DFT results

We ran PBEsol+D3(BJ) on Sn4S3Se5 in Cm (+1% biaxial strain in the (100) plane) (remark: doubtful) and found that its electron effective mass is 0.28 m_e.

When TiSi2O6 in C2 (on the lattice of Si2GeO6) is calculated with PBEsol, the calculated bandgap is 4.42 eV.

We ran PBEsol on HgMnSSe in P3m1 (remark: not the ground state) and found that its ρ is 6.099 g/cm^3, its mean nearest-neighbour distance is 2.445 angstrom, its lattice parameter a is 4.146 angstrom, its c-axis length is 6.704 angstrom and its average distance from the Mn site to its 4 nearest neighbors is 2.480 angstrom.

When NbMoSe3Te in P3m1 is calculated with PBE+D3(BJ), the lattice parameter a is 3.393 angstrom, the c-axis length is 12.94 angstrom, the ρ is 7.123 g/cm^3, the mean nearest-neighbour distance is 2.595 angstrom, the shortest bond length from Te to its first coordination sphere is 2.778 angstrom and the maximum distance from Te to its first-shell neighbors is 2.778 angstrom.

We ran PET-OMAD-S (machine-learned potential) on ordered GeS0.375Se0.625 in P2/m and found that its minimum optical phonon frequency ω_min at the Γ point (imaginary modes negative) is -107.0 cm⁻¹.

We ran PBE on cobalt arsenide (CoAs) in Pnma ((001) plane strained biaxially by +3%) and found that its maximum distance from As to its first-shell neighbors is 2.501 angstrom and its ε_⊥ (normal to the (001) plane) is -3.129 %.

We ran HSE06 on zinc-blende cuprous chloride in F-43m ((110) plane strained biaxially by -0.75%) and found that its calculated bandgap is 2.34 eV. When unstrained CuCl (F-43m) is measured, the band gap is 3.4 eV.

When ZnIn2PbO6 in P-6m2 is calculated with SevenNet-l3i5 (machine-learned potential), the enthalpy of formation is -1.17 eV/atom.

We ran PBEsol on YInAlSb3 in I4mm and found that its DOS at the Fermi level is 0.462 states/eV per atom.

When CuAlSiSe4 in I-4 is calculated with PBE, the electron effective mass is 0.19 m_e.

When Ca8MnSi2O14 in C2 is calculated with PBE+U, the highest spin moment of any atom is 3.040 μB.

We ran PBEsol on layered perovskite Sr2RuO4 in I4/mmm and found that its lattice parameter a is 3.833 angstrom, its c-axis length is 12.72 angstrom, its ρ is 6.048 g/cm^3, its mean nearest-neighbour distance is 2.102 angstrom, its shortest bond length from Ru to its first coordination sphere is 1.917 angstrom and its maximum distance from Ru to its first-shell neighbors is 2.066 angstrom. In experiments on it, a = 3.871, c = 12.74 Å (K2NiF4 type, tetragonal, powder, diffraction) and the density is 5.911 g/cm³ (K2NiF4 type).

When Ga2InBP4 in Pm is calculated with SCAN, the calculated lowest direct bandgap is 0.665 eV.

We ran PBE on ordered Zn0.5Hg0.5Se0.5Te0.5 in Pmm2 ((100) plane strained biaxially by +1%, remaining dimensions unchanged) (remark: without LO-TO splitting) and found that its highest-frequency Γ mode without LO–TO splitting is 164 cm⁻¹.

When HfVO4 in Cmmm (-1.5% uniaxial strain along [001]) is calculated with r2SCAN, the highest spin moment of any atom is 1.030 μB.

We ran PBEsol on Co2PtNi2 in R3m and found that its lattice parameter a is 2.568 angstrom, its c-axis length is 30.55 angstrom, its ρ is 12.28 g/cm^3, its mean nearest-neighbour distance is 2.458 angstrom, its shortest bond length from Ni to its first coordination sphere is 2.446 angstrom and its maximum distance from Ni to its first-shell neighbors is 2.640 angstrom.